Task: estimate the DFT (r2SCAN) result for NaIn$_2$O$_4$ (Fd$\bar{3}$m, #227).
Answer: ρ 5.31 g/cm3, energy above the convex hull of competing phases 219 meV per atom, cohesive energy 3.98 eV atom⁻¹ and N(E$_F$) 0.96 per eV per atom

Q: What does hybrid DFT (HSE06) give for SbP4O12 (P-1)?
A: The calculated minimum vertical gap between the valence and conduction bands is 3.40 eV and the calculated E$_g$ (with SOC) is 3.34 eV.

Q: What does DFT (r2SCAN) give for Ag$_3$Cd$_2$Al$_3$ (P3m1, #156)?
A: The magnetic moment per atom is 0.0 μ_B/atom.

Q: What does DFT (r2SCAN) give for monoclinic InTaO$_4$?
A: The cell volume per atom is 12 Å^3/atom.
In the lab, it shows a volume of 11.98 Å³/atom (diffraction).